| crystal | space group | case | method | remark | result | expt. |
|---|---|---|---|---|---|---|
| hexagonal Mn3Sn | - | P = 2 GPa | SevenNet-l3i5 (machine-learned potential) | - | bulk modulus B 120 GPa | Mn3Sn (hexagonal kagome, antiferromagnetic, P63/mmc) at ambient pressure: bulk modulus = 64.5 GPa (single crystal, 300 K, resonant ultrasound spectroscopy) |
| Ca2TaPt4Si3 | P-4m2 | - | PET-OMat-S (machine-learned potential) | - | elastic stiffness coefficient c44 51.92 GPa; polycrystalline Poisson's ratio ν (Hill average) 0.389; polycrystalline longitudinal sound velocity 4.118 km/s; S-wave velocity of the polycrystalline material 1.754 km/s; Θ_D (elastic) 224.0 K | - |
| Hf2V3Rh | R-3m, #166 | - | r²SCAN | - | density of states within about 0.2 eV of the Fermi energy 0.547 states/eV per atom | - |
| NbPtS2Te2 | P2/m, #10 | - | LDA (VWN) | - | density of states within about 0.2 eV of the Fermi energy 0.559 states/eV per atom | - |
| TiTaFeNi | F-43m, #216 | - | r²SCAN | doubtful | atomic volume 13.9 Å^3/atom | - |
| MnBeZn2S4 | I-42m, #121 | - | PBEsol+DMFT | - | largest long-lived d-shell local moment in the paramagnetic state 4.784 Bohr magnetons; largest instantaneous d-electron local moment 4.806 Bohr magnetons | - |
| Fe5Pt4Co | P4/mmm, #123 | - | GGA-PBEsol | - | bulk modulus B 228 GPa | - |
| corundum-type V2O3 | R-3c, #167 | under +2.25% shear between [0001] and [11-20] | GGA-PBEsol | - | density of states within about 0.2 eV of the Fermi energy 0.314 states/eV per atom; spin polarization near the Fermi level 23.15 %; maximum site-projected spin moment 1.017 Bohr magnetons | unstrained V2O3 (R-3c): ordered moment = 1.2 μB (for V) |
| MgCuSb | P63/mmc, #194 | - | GGA-PBEsol | - | atomic volume 20.0 Å^3/atom | MgCuSb (F-43m): volume = 19.55 Å³/atom (diffraction) |
| CoPtAg2Al4 | P4mm | - | r²SCAN | - | total magnetic moment per atom 0.11 Bohr magnetons per atom | - |
| V3GaO8 | Cm | no spin | r²SCAN | - | relative energy vs. FM start 166.9 meV per V atom | - |
| Rh3Te4 | R-3m, #166 | - | rev-vdW-DF2 | - | formation enthalpy -0.23 eV per atom | - |
| Fr2NaLiS2 | P-4m2, #115 | - | MVS | - | calculated bandgap 3.33 eV | - |
| Pd6AuCu | P4/mmm, #123 | - | PET-MAD-S 1.6 (machine-learned potential) | - | atomic volume 14.9 Å^3/atom | - |
| RbAlF4 | P4/mbm, #127 | - | r²SCAN | - | calculated bandgap 8.09 eV | - |
| C18Br6 | Fdd2, #43 | - | r2SCAN+D3(BJ)-ATM | - | atomic volume 19.5 Å^3/atom | volume = 19.28 Å³/atom (150 K, diffraction) |